First-principles data

Q: What does r2SCAN with independent particles and HSE06's gap, at long wavelengths give for TiAlLa3Te7 (space group P6_3)?
A: The long-wave birefringence by independent particles is 0.342 and the long-wave refractive index by independent particles is 2.99.

Task: estimate the a model fitted to full electron-phonon transport (PBEsol, on bands fitted to HSE06's) result for orthorhombic ZnGeN2.
Answer: best power factor with electrons, as a mean over directions, by a model fitted to full matrix elements 12 μW/(cm K²)

Q: What does r²SCAN give for PdAl3O6H2 (space group P-3m1)?
A: The formation energy is -2.4 eV/atom.

Task: estimate the r²SCAN result for In2Ga3O7 (space group R-3m).
Answer: contrast of the reflectance between polarisations at 633 nm 10 points, mean ε2 of the transitions between bands from 800 to 2500 nm 4.4, mean absorption of a small sphere in water from 700 to 1350 nm 39.8 μm² per μm³ and mean absorption of a small sphere in water from 400 to 700 nm 1.8 μm² per μm³

Experiment gives GeO2 (P42/mnm) a thermal conductivity of 52.9 W/(m K) (film, 1100 nm, along c, 300 K, time-domain thermoreflectance).
Q: What does r²SCAN give for rutile GeO2 (space group P42/mnm) (temperature: 300, grain: 20)?
A: The lattice thermal conductivity in its best direction at 300 K by the Boltzmann equation in r2SCAN is 62.22 W/(m K), the mean lattice thermal conductivity with one isotope of each element at 300 K by the Boltzmann equation in r2SCAN is 49.34 W/(m K), the share of the heat-carrying phonons' scattering that is by four-phonon collisions at 300 K by the Boltzmann equation in r2SCAN is 2.5 %, the free path beyond which half of the heat is carried at 300 K by the Boltzmann equation in r2SCAN is 61.9 nm, the lattice thermal conductivity along a at 300 K by the Boltzmann equation in r2SCAN is 39.02 W/(m K) and the lattice thermal conductivity along b at 300 K by the Boltzmann equation in r2SCAN is 39.02 W/(m K).

Q: What does r2SCAN+rVV10 give for SnBiLiTe3 (space group Imm2)?
A: The density is 6.57 g/cm³, the cohesive energy is 3.01 eV/atom and the states at Fermi level is 0.032 per eV per atom.

Task: estimate the HSE result for ScRbO2 (space group P6_3/mmc).
Answer: calculated band gap 5.1 eV

Q: What does r²SCAN give for Zr6SiB11 (space group P-62m)?
A: The bulk modulus is 229 GPa.